Task: estimate the r2SCAN result for D88 Zr5Si3.
Answer: volume per atom 19.3 A^3/atom
When Zr5Si3 (P63/mcm) is measured, the volume is 18.71 Å³/atom (diffraction).

Task: estimate the r2SCAN0 result for CaF2 (space group Fm-3m).
Answer: volume per atom 13.3 A^3/atom
As measured, it has a volume of 13.59 Å³/atom (298 K, diffraction).

Task: estimate the r2SCAN result for Ti5GeSi2 (space group Cmcm).
Answer: volume per atom 15.6 A^3/atom

Task: estimate the r2SCAN+U result for Hg2Mn3O8 (space group C2/m).
Answer: volume per atom 11.7 A^3/atom

Q: What does r2SCAN+rVV10 give for CaAg2S2 (space group P41212)?
A: The volume per atom is 20.3 A^3/atom.

Task: estimate the r2SCAN+U result for Zn4V2O9 (space group P21).
Answer: volume per atom 12.0 A^3/atom
Experimentally, it has a volume of 12.17 Å³/atom (diffraction).

Q: What does r2SCAN give for La3Pt8Ga3 (space group C2/m)?
A: The volume per atom is 19.6 A^3/atom.

Task: estimate the r2SCAN+rVV10 result for Li3Mg2Sn3 (space group C2/m).
Answer: volume per atom 21.6 A^3/atom